Computed values

Q: What does r2SCAN give for Al2TaTi [No. 139]?
A: The average DOS within approximately ±0.2 eV of the Fermi level is 0.545 states/eV per atom, the avg. Fermi velocity v_F is 4.795 10⁵ m/s, the direction-averaged Drude plasma frequency is 4.985 eV, the ħω_p,ab is 4.982 eV, the c-axis unscreened plasma energy is 4.990 eV and the directionally averaged resistivity–mean free path product is 11.16 10⁻¹⁶ Ω m².

Task: estimate the PBEsol result for rock-salt SSc (uniaxial strain ∥ [001]: +2.4%, transverse dimensions constant).
Answer: average DOS within approximately ±0.2 eV of the Fermi level 0.525 states/eV per atom, avg. Fermi velocity v_F 7.214 10⁵ m/s, direction-averaged Drude plasma frequency 6.685 eV, ħω_p,ab 6.762 eV, c-axis unscreened plasma energy 6.527 eV and directionally averaged resistivity–mean free path product 8.535 10⁻¹⁶ Ω m²

Task: estimate the r2SCAN+SOC result for TiTaCu2 [Fm-3m] (on the lattice of TiTaMo2).
Answer: average DOS within approximately ±0.2 eV of the Fermi level 1.247 states/eV per atom and avg. Fermi velocity v_F 1.900 10⁵ m/s

Task: estimate the MS2 result for C2CrTi [No. 166].
Answer: average DOS within approximately ±0.2 eV of the Fermi level 0.462 states/eV per atom and avg. Fermi velocity v_F 3.092 10⁵ m/s

Q: What does r2SCAN give for LaI [P63/mmc]?
A: The average DOS within approximately ±0.2 eV of the Fermi level is 0.480 states/eV per atom, the avg. Fermi velocity v_F is 3.752 10⁵ m/s, the modulus of rigidity (Hill average) is 31.55 GPa, the aggregate Young's modulus Y (VRH) is 76.51 GPa, the elastic stiffness c11 is 77.93 GPa and the elastic stiffness c12 is 25.41 GPa.

Q: What does r2SCAN give for rock-salt CNb (uniaxially strained by +1.2% along [110])?
A: The average DOS within approximately ±0.2 eV of the Fermi level is 0.358 states/eV per atom, the avg. Fermi velocity v_F is 8.314 10⁵ m/s, the direction-averaged Drude plasma frequency is 7.625 eV, the directionally averaged resistivity–mean free path product is 7.180 10⁻¹⁶ Ω m², the strain energy is 2.476 meV atom⁻¹ and the uniaxial stress (+ tensile, − compressive) is 5.862 GPa.

Q: What does r2SCAN give for Au5Cd [No. 216]?
A: The average DOS within approximately ±0.2 eV of the Fermi level is 0.227 states/eV per atom.

Q: What does r2SCAN give for rock-salt HfC [Fm-3m] (+1% biaxial strain in the (001) plane)?
A: The average DOS within approximately ±0.2 eV of the Fermi level is 0.122 states/eV per atom, the strain energy is 4.354 meV atom⁻¹ and the half-trace of the in-plane stress tensor (compression negative) is 5.470 GPa.

Q: What does LDA (VWN) give for C4Ta3Zr [No. 47]?
A: The average DOS within approximately ±0.2 eV of the Fermi level is 0.326 states/eV per atom.

Q: What does PBEsol give for SZr [No. 129] (applied [100]–[001] shear of +4.5%)?
A: The average DOS within approximately ±0.2 eV of the Fermi level is 0.649 states/eV per atom, the direction-averaged Drude plasma frequency is 6.169 eV, the directionally averaged resistivity–mean free path product is 8.536 10⁻¹⁶ Ω m², the strain energy is 3.566 meV atom⁻¹ and the shear stress is 1.611 GPa.

Q: What does PW91 give for Hf3N4Zr [No. 221]?
A: The average DOS within approximately ±0.2 eV of the Fermi level is 0.329 states/eV per atom, the modulus of rigidity (Hill average) is 157.3 GPa, the aggregate Young's modulus Y (VRH) is 394.5 GPa, the elastic stiffness c11 is 574.2 GPa, the elastic stiffness c12 is 113.4 GPa and the elastic stiffness c44 is 121.3 GPa.

Q: What does PBE give for N4NbTiZr2 [No. 187]?
A: The average DOS within approximately ±0.2 eV of the Fermi level is 0.409 states/eV per atom.

Q: What does r2SCAN give for L12 Ga3Sc ((111) in-plane biaxial strain of -2.25%, no out-of-plane cell relaxation)?
A: The average DOS within approximately ±0.2 eV of the Fermi level is 0.396 states/eV per atom, the direction-averaged Drude plasma frequency is 6.978 eV, the ħω_p,ab is 6.888 eV, the c-axis unscreened plasma energy is 7.155 eV, the directionally averaged resistivity–mean free path product is 9.687 10⁻¹⁶ Ω m² and the basal-plane ρλ is 10.01 10⁻¹⁶ Ω m².

Task: estimate the PBE result for hcp Y.
Answer: average DOS within approximately ±0.2 eV of the Fermi level 1.982 states/eV per atom, avg. Fermi velocity v_F 2.579 10⁵ m/s, direction-averaged Drude plasma frequency 3.947 eV, ħω_p,ab 3.300 eV, c-axis unscreened plasma energy 4.995 eV and directionally averaged resistivity–mean free path product 10.40 10⁻¹⁶ Ω m²

Q: What does PBE give for AlCu [No. 59] (using the PtCu cell parameters)?
A: The average DOS within approximately ±0.2 eV of the Fermi level is 0.258 states/eV per atom and the avg. Fermi velocity v_F is 9.007 10⁵ m/s.

Task: estimate the PBE result for PbSn2 [No. 225].
Answer: average DOS within approximately ±0.2 eV of the Fermi level 0.430 states/eV per atom

Task: estimate the PBE result for Al2C2HfZr3 [No. 156].
Answer: average DOS within approximately ±0.2 eV of the Fermi level 0.324 states/eV per atom

Task: estimate the optB86b-vdW result for A15 SiV3 [No. 223].
Answer: average DOS within approximately ±0.2 eV of the Fermi level 1.518 states/eV per atom

Q: What does r2SCAN give for B2 TiOs [Pm-3m] (on the lattice of TiMo)?
A: The average DOS within approximately ±0.2 eV of the Fermi level is 0.181 states/eV per atom, the direction-averaged Drude plasma frequency is 3.619 eV and the directionally averaged resistivity–mean free path product is 26.91 10⁻¹⁶ Ω m².

Q: What does r2SCAN give for Al2CuIr [No. 123]?
A: The average DOS within approximately ±0.2 eV of the Fermi level is 0.253 states/eV per atom and the avg. Fermi velocity v_F is 7.325 10⁵ m/s.

Task: estimate the PBE result for Al3CoCu [No. 156].
Answer: average DOS within approximately ±0.2 eV of the Fermi level 0.284 states/eV per atom

Task: estimate the PBE result for GaAlSb2 [R-3m].
Answer: average DOS within approximately ±0.2 eV of the Fermi level 0.537 states/eV per atom and avg. Fermi velocity v_F 8.983 10⁵ m/s

Q: What does PBEsol give for purple plague (AuAl2) [Fm-3m] (+0.8% biaxial strain in the (110) plane)?
A: The average DOS within approximately ±0.2 eV of the Fermi level is 0.306 states/eV per atom, the avg. Fermi velocity v_F is 10.77 10⁵ m/s, the direction-averaged Drude plasma frequency is 7.647 eV, the directionally averaged resistivity–mean free path product is 9.991 10⁻¹⁶ Ω m², the strain energy is 1.016 meV atom⁻¹ and the half-trace of the in-plane stress tensor (compression negative) is 1.187 GPa.

Q: What does WC give for N3VZr2 [No. 164] (remark: doubtful)?
A: The average DOS within approximately ±0.2 eV of the Fermi level is 0.493 states/eV per atom.

Task: estimate the r2SCAN result for AuGeLu [No. 186] (pressurized to 4 GPa) (remark: doubtful).
Answer: average DOS within approximately ±0.2 eV of the Fermi level 0.104 states/eV per atom

Task: estimate the PBE result for NbSiTa [No. 156].
Answer: average DOS within approximately ±0.2 eV of the Fermi level 0.486 states/eV per atom, avg. Fermi velocity v_F 5.196 10⁵ m/s, direction-averaged Drude plasma frequency 4.735 eV, ħω_p,ab 5.008 eV, c-axis unscreened plasma energy 4.135 eV and directionally averaged resistivity–mean free path product 13.47 10⁻¹⁶ Ω m²

Task: estimate the PBEsol result for CaF2-type NiSi2 (pressurized to 2 GPa).
Answer: average DOS within approximately ±0.2 eV of the Fermi level 0.292 states/eV per atom, avg. Fermi velocity v_F 6.510 10⁵ m/s, direction-averaged Drude plasma frequency 5.498 eV and directionally averaged resistivity–mean free path product 12.98 10⁻¹⁶ Ω m²
As measured, NiSi2 (Fm-3m) at ambient pressure has a plasma energy of 4.6 eV.

Task: estimate the r2SCAN result for GePt2Si [No. 123].
Answer: average DOS within approximately ±0.2 eV of the Fermi level 0.442 states/eV per atom, avg. Fermi velocity v_F 6.975 10⁵ m/s, direction-averaged Drude plasma frequency 6.628 eV, ħω_p,ab 6.689 eV, c-axis unscreened plasma energy 6.504 eV and directionally averaged resistivity–mean free path product 9.127 10⁻¹⁶ Ω m²

Q: What does LDA give for B2 RuZr?
A: The average DOS within approximately ±0.2 eV of the Fermi level is 0.311 states/eV per atom, the avg. Fermi velocity v_F is 6.473 10⁵ m/s, the modulus of rigidity (Hill average) is 89.44 GPa, the aggregate Young's modulus Y (VRH) is 235.6 GPa, the elastic stiffness c11 is 377.9 GPa and the elastic stiffness c12 is 133.4 GPa.

Task: estimate the r2SCAN result for Cu [No. 225].
Answer: average DOS within approximately ±0.2 eV of the Fermi level 0.286 states/eV per atom, avg. Fermi velocity v_F 11.41 10⁵ m/s, modulus of rigidity (Hill average) 57.54 GPa, aggregate Young's modulus Y (VRH) 154.4 GPa, elastic stiffness c11 200.8 GPa and elastic stiffness c12 143.5 GPa
As measured, Cu (Fm-3m) has a shear modulus of 45 GPa (fcc), a Young's modulus of 117 GPa (fcc), a C11 of 168.4 GPa (fcc) and a C12 of 123 GPa (fcc, single crystal, 298 K).

Q: What does SCAN give for AgAl [P2/m]?
A: The average DOS within approximately ±0.2 eV of the Fermi level is 0.318 states/eV per atom.

Q: What does LDA give for CaGe2Rh2 [No. 139]?
A: The average DOS within approximately ±0.2 eV of the Fermi level is 0.312 states/eV per atom.